Computed values

compound & space group & method & volume [A^3/atom] & observed \\
\hline
beta-FeB & Pnma, No. 62 & vdW-DF3-opt2 & 8 & volume 8.23 Å³/atom (300 K, diffraction) \\
ErSi2 & P6/mmm & HSEsol & 18 & - \\